Simulation summary

According to GGA-PBEsol, Al3NiTa2 [P63/mmc] has a bulk modulus B0 of 180 GPa.

At the SevenNet-l3i5 (machine-learned potential) level, Ir2PdSi2 [C2/m] shows a bulk modulus B0 of 147 GPa.

At the GGA-PBEsol level, IrZnIn2 [P63/mmc] shows a bulk modulus B0 of 129 GPa.

According to CHGNet 0.3.0 (machine-learned potential), Cd4FeOSe4 [I-4] has a bulk modulus B0 of 50 GPa.

At the PET-OMat-S+D3(BJ) (machine-learned potential) level, AuInTe2 [Pccm] (remark: doubtful: it relaxed to a cell whose proportions differ from the given one's by over 8%) shows a bulk modulus B0 of 21 GPa.

At the GGA-PBEsol level, NaLi2Sc6Nb3N12 [Fmm2] shows a bulk modulus B0 of 165 GPa.

At the GGA-PBEsol level, AsNOTh2 [P2/m] shows a bulk modulus B0 of 138 GPa.

At the GGA-PBEsol level, RuZn4 [I4/m] shows a bulk modulus B0 of 139 GPa.

When BNi2 (I4/mcm) is measured, the bulk modulus is 236.8 GPa (powder, high-pressure X-ray diffraction). At the GGA-PBEsol level, BNi2 [Pnma] shows a bulk modulus B0 of 277 GPa.

According to MACE-MPA-0 (machine-learned potential), ordered Y2Co2In0.5Ga0.5 [C2] has a bulk modulus B0 of 80 GPa.

At the GGA-PBEsol level, Cu4O4S3SeY4 [I4mm] shows a bulk modulus B0 of 99 GPa.

According to PBEsol0+SOC, Cl4In2RbTl [P2/m] has a bulk modulus B0 of 21 GPa.

According to MACE-MPA-0 (machine-learned potential), Hg4Mg2MnTe8Zn [I-42m] has a bulk modulus B0 of 37 GPa.

At the PET-OMat-S (machine-learned potential) level, Co5NiPdPt5 [Cm] shows a bulk modulus B0 of 160 GPa.

According to HSE03, Al3MoSc4 [I4/mmm] has a bulk modulus B0 of 93 GPa.

According to PET-MAD-S 1.6+D3(BJ) (machine-learned potential), AgInSeTe [I212121] has a bulk modulus B0 of 46 GPa.

According to PET-OMat-S+D3(BJ) (machine-learned potential), AsBaCu [I41md] has a bulk modulus B0 of 55 GPa.

At the SevenNet-0 (machine-learned potential) level, AgCsF6Pb [P312] shows a bulk modulus B0 of 16 GPa.

At the rVV10 level, HfSeTe2 [Pm] shows a bulk modulus B0 of 34 GPa.

According to EAM (force field), Ni7Pt3 [Pmm2] has a bulk modulus B0 of 190 GPa.

According to r²SCAN, CsTlCl2 [R3m] has a bulk modulus B0 of 18 GPa.

At the GGA-PBEsol level, Sn5S6 [C2/m] shows a bulk modulus B0 of 24 GPa.

At the SevenNet-0 (machine-learned potential) level, N5Nb3Ti2 [I4/mmm] shows a bulk modulus B0 of 281 GPa.

At the GGA-PBEsol level, AsCdSbSi [I212121] shows a bulk modulus B0 of 58 GPa.